Computed values

We ran HISS on NaSr3Sb2H(100) surface [Immm] (9.4 Å thick film) and found that its ionization potential (IP) is 2.69 eV.

We ran r²SCAN on neutral V_Sb in GaGeSb [P-3m1] (cell size N_atoms = 24) and found that its average DOS within approximately ±0.4 eV of the Fermi level is 0.136 states/eV per atom.

When CoPtCu2(100) surface [I-4m2] (3.7 Å thick film) is calculated with LDA, the magnetic moment per atom is 0.56 Bohr magnetons per atom.

We ran r²SCAN on S_O (site 1 of 4) in Na2ZnGeO4 [Pc] (on 1 of 16 sublattice sites) and found that its calculated largest eigenvalue gap in the neighborhood of the Fermi level is 3.050 eV and its calculated ε(lowest unoccupied) − ε(highest occupied) is 3.050 eV.

We ran PBEsol on Ta3W2Mo [P4/mmm] (remark: without LO-TO splitting) and found that its highest optical phonon frequency at Γ is 230 cm^-1.

When neutral V_Ag in PtAgCu6 [P4/mmm] (cell size N_atoms = 32) is calculated with r²SCAN, the average DOS within approximately ±0.4 eV of the Fermi level is 0.300 states/eV per atom.

We ran r²SCAN+D3(BJ) on MoSSe [R3m] and found that its V/N is 19.1 A^3/atom.

We ran MS1 on a 2D sheet of Hf2TiSe6 [P-31m] (1-layer) (remark: doubtful: it includes the strain energy of another functional's geometry) and found that its ΔEf is -1.29 eV atom⁻¹.

Experiment gives SnSe (orthorhombic (GeS-type, Pnma)) an ionisation energy of 4.92 eV ((100) face, XPS secondary cut-off). We ran HSE03 on the (110) surface of rock-salt SnSe [Fm-3m] (12.6 Å film) and found that its ionization potential (IP) is 4.54 eV.

When Ga_Zn (next to 6 Ag and 4 Zn) in SrAg7Zn5 [C2] (on 1 of 10 sublattice sites) is calculated with HSE06, the average DOS within approximately ±0.4 eV of the Fermi level is 0.286 states/eV per atom.

We ran WC on a neutral Na-on-Tl antisite (next to 4 K, 2 Na and 6 Tl) in K8Na3Tl13 [R-3m] (24-atom cell) and found that its average DOS within approximately ±0.4 eV of the Fermi level is 0.419 states/eV per atom.

When the (11-20) surface of YTlSeTe [P-6m2] (8.4 Å film) is calculated with PBEsol, the ionization potential (IP) is 4.60 eV.

We ran mBEEF on Zr5Pb3Sb [P6_3/mcm] and found that its average DOS within approximately ±0.4 eV of the Fermi level is 0.495 states/eV per atom.

We ran r²SCAN on Sr3Al2As4 [C2/m] (remark: doubtful) and found that its cell parameter along the c axis is 10.14 angstrom.

We ran DD-RSH-CAM on Sn3Si3N8 [P-6] and found that its calculated largest eigenvalue gap in the neighborhood of the Fermi level is 3.320 eV and its calculated ε(lowest unoccupied) − ε(highest occupied) is 3.320 eV.

When VPd(110) surface [P4/mmm] (3.8 Å thick film) is calculated with PBEsol, the E_surf is 2.43 J/m².

We ran LDA on Ni2Ge3O8(100) surface [C2/m] (9.4 Å thick film) and found that its EA is 5.22 eV.

When Fe3Co4Ge2 [P-3m1] is calculated with r²SCAN, the average DOS within approximately ±0.2 eV of the Fermi level is 0.418 states/eV per atom, the spin polarization P close to the Fermi level is -25.21 % and the highest spin moment of any atom is 3.092 μB.

When neutral V_Sn (site 1 of 3) in ordered Sn0.75Ge0.25O2 [Cm] (cell size N_atoms = 36) is calculated with PBEsol, the calculated largest eigenvalue gap in the neighborhood of the Fermi level is 1.553 eV and the calculated ε(lowest unoccupied) − ε(highest occupied) is 0.000 eV.

We ran r²SCAN on a (010) thin film of IrAsTe (≈12 Å thick, Te → S substitution at the outermost Te sites) and found that its EA is 4.65 eV.

When MnNiSe4 [C2/m] is calculated with GAM (remark: doubtful: it includes the strain energy of another functional's geometry), the ΔEf is 0.03 eV atom⁻¹.

When ErFe2B2 [I4/mmm] is calculated with HSE06, the average DOS within approximately ±0.2 eV of the Fermi level is 0.933 states/eV per atom, the spin polarization P close to the Fermi level is -77.45 % and the highest spin moment of any atom is 2.545 μB.

We ran HSE06 on ordered Mg0.5Cd0.5S0.25Te0.75(010) surface [Cm] (8.9 Å thick film) and found that its ⟨dNN⟩ is 2.614 angstrom, its slab thickness d between the centres of the outermost atoms is 7.441 angstrom and its minimum nearest-neighbour distance is 2.398 angstrom.

We ran AM05 on rhombohedral BaBiO3(10-10) surface (7.1 Å thick film) and found that its calculated lowest direct bandgap is 1.067 eV.

When Ti_Si in fluorite-type CoSi2 [Fm-3m] (on 1 of 16 sublattice sites) is calculated with SCAN+rVV10 (remark: doubtful: it includes the strain energy of another functional's geometry), the substitution energy E_sub is -0.21 eV.

When ZrCo2Zn [Fm-3m] is calculated with MVS, the average DOS within approximately ±0.4 eV of the Fermi level is 0.499 states/eV per atom.

We ran PBEsol+DMFT on PtNi2 [I4_1/amd] and found that its max. long-lived d moment (PM state) is 0.315 μB, its largest instantaneous d-shell magnetic moment is 1.056 μB and its quasiparticle mass enhancement is 1.880.

When neutral V_S (site 4 of 4) in a sheet of ScPS4 (cell size N_atoms = 36) is calculated with r²SCAN (remark: doubtful), the EA is 4.54 eV.

When ordered NaSe0.5S0.5 [P6_3mc] is calculated with PBEsol, the hole effective mass mh* harmonically averaged over directions is 0.656 m_0, the Voigt–Reuss–Hill shear modulus is 13.77 GPa, the Hill-averaged Young's modulus is 35.15 GPa, the maximum phonon frequency at Γ (simulation cell) is 343.9 cm^-1, the NaSe–NaS mixing energy (P63/mmc endmembers as reference) is 11.58 meV/atom and the ν_VRH is 0.276.

When BaAg2SiSe2Te2(100) surface [C2] (7.3 Å thick film) is calculated with HISS, the calculated VBM–CBM gap is 2.77 eV.

We ran PBEsol on a neutral Si vacancy (site 4 of 4) in Ti4RuNi3Si4 [Pm] (24-atom cell) and found that its average DOS within approximately ±0.4 eV of the Fermi level is 0.796 states/eV per atom.

We ran r²SCAN on Sn_Ga in hexagonal YGaO3 [P6_3cm] (on 1 of 6 sublattice sites) and found that its calculated largest eigenvalue gap in the neighborhood of the Fermi level is 2.788 eV and its calculated ε(lowest unoccupied) − ε(highest occupied) is 0.000 eV.